First-principles data

Crystal; Symmetry; System; experimental value; Functional; Remark; Result
Ta2W3Ni; R-3m; -; -; MACE-MPA-0 (machine-learned potential); without LO-TO splitting; highest-frequency Γ mode without LO–TO splitting 220 cm^-1
Cd2Zn2Se3Te; Cm; -; -; LDA; -; electron effective mass m* 0.05 m_e
Ba2Co2Zn; R-3m; -; -; PBEsol; without LO-TO splitting; highest-frequency Γ mode without LO–TO splitting 269 cm^-1
Eu₂FeH₆; Fm-3m; -0.5% equibiaxial strain in (001); -; PBEsol; -; "maximum local spin moment 6.551 Bohr magnetons; energy relative to the unstrained structure 0.309 meV per atom; avg. in-plane stress (+ = tension) -0.704 GPa"
CaAg₂In; Fm-3m; keeping the YAg₂In lattice; -; HISS; doubtful; average v_F 9.642 10⁵ m/s
Cs2AgAuTe2; P-6m2; +1% uniaxial strain along [0001]; -; BEEF-vdW; -; average volume per atom 40.2 Å³/atom
MnFe₂ZnN; P4/mmm; -1% equibiaxial strain in (110); -; rMS-RPBEl; -; magnetic moment 1.54 Bohr magnetons per atom
ordered Sn₀.₅Ge₀.₅S₀.₂₅Se₀.₇₅; Pm; -; -; rev-vdW-DF2; without LO-TO splitting; highest-frequency Γ mode without LO–TO splitting 231 cm^-1
ZrS₂; R-3m; -; ZrS2 (1T octahedral layered, P-3m1): band gap 1.68 eV; GW (G₀W₀@r²SCAN); -; calculated band gap 1.76 eV
Y3GaAlSb5; R3m; -; -; MS0; -; direction-averaged hole mass m_h (harmonic mean) 0.128 m_e
MgInAlTe₄; I-4; -; -; PBEsol; -; E_form -0.48 eV/atom
ordered Ga₁.₅Al₀.₅NP; Amm2; -; -; HISS; -; direction-averaged hole mass m_h (harmonic mean) 0.328 m_e
CsNaPH; P3m1; external pressure of 3 GPa; -; r²SCAN+D4; -; ε(0) 8.2
Au₂CdSnTe₄; I-42m; -; -; PET-MAD-S 1.6 (machine-learned potential); without LO-TO splitting; highest-frequency Γ mode without LO–TO splitting 170 cm^-1
LiAsSe₂; R3m; -; -; PBEsol; doubtful; ε(0) 81.1
NbWAl; Cmcm; -; -; r²SCAN+SOC; -; average volume per atom 16.3 Å³/atom
Mn3FeNi2; P4/mmm; -; -; SevenNet-l3i5 (machine-learned potential); "doubtful: it relaxed to a cell whose proportions differ from the given one's by over 8%; without LO-TO splitting"; highest-frequency Γ mode without LO–TO splitting 280 cm^-1
Ga₅AlP₄Sb₂; Pmm2; -1.5% equibiaxial strain in (001); -; HSE06; -; "calculated minimum direct band gap 1.038 eV; energy relative to the unstrained structure 4.193 meV per atom; avg. in-plane stress (+ = tension) -1.985 GPa"
RbCd₄P₂As; R-3m; +1.5% (0001) biaxial strain, out-of-plane dimension fixed; -; r2SCAN; without LO-TO splitting; highest-frequency Γ mode without LO–TO splitting 271 cm^-1
ZnPSe₂S; P-1; -; -; LDA; doubtful: it includes the strain energy of another functional's geometry; E_form -0.34 eV/atom
Na2Al2S3Te; C2; -; -; SevenNet-0+D3(BJ) (machine-learned potential); -; E_form -1.14 eV/atom
Zr2TiPd2In3; Amm2; -; -; PBEsol+DMFT; -; calculated band gap 0.00 eV
MoPt₃; Pmmn; -0.8% equibiaxial strain in (100); -; MEAM (force field); -; "energy relative to the unstrained structure 2.264 meV per atom; avg. in-plane stress (+ = tension) -3.183 GPa"
Sb₃Se₂; R-3m; -2.4% equibiaxial strain in (0001); -; LDA; -; average volume per atom 26.1 Å³/atom
LiSnAs; R-3m; -3% equibiaxial strain in (10-10); -; PBEsol; -; "energy relative to the unstrained structure 10.50 meV per atom; avg. in-plane stress (+ = tension) -2.667 GPa"
Zr₃AlC₂N₂; P3m1; -; -; r2SCAN; -; electronic DOS in a window of about ±0.2 eV centered on the Fermi energy 0.235 states/eV per atom
ZnInAsSe; R3m; -; -; TM; doubtful: the cell isn't fully relaxed; average volume per atom 25.4 Å³/atom
L10 NiFe; P4/mmm; -; volume 11.49 Å³/atom (diffraction); PBEsol; -; average volume per atom 10.8 Å³/atom
YAlSn; P-6m2; keeping the LaAlSn lattice; -; LDA; -; "electronic DOS in a window of about ±0.2 eV centered on the Fermi energy 0.300 states/eV per atom; average v_F 4.264 10⁵ m/s"
ZnAsS₃; C2/m; +0.5% equibiaxial strain in (001); -; PBEsol+D3(BJ); -; calculated minimum direct band gap 1.378 eV
GaB₂; P6/mmm; keeping the AlB₂ lattice; -; LDA; -; frequency of the lowest Γ-point optical mode (negative values denote imaginary frequencies) 178.4 cm^-1
ordered CaSe₀.₅Te₀.₅; P4/mmm; -; -; HSE06; -; calculated minimum direct band gap 2.598 eV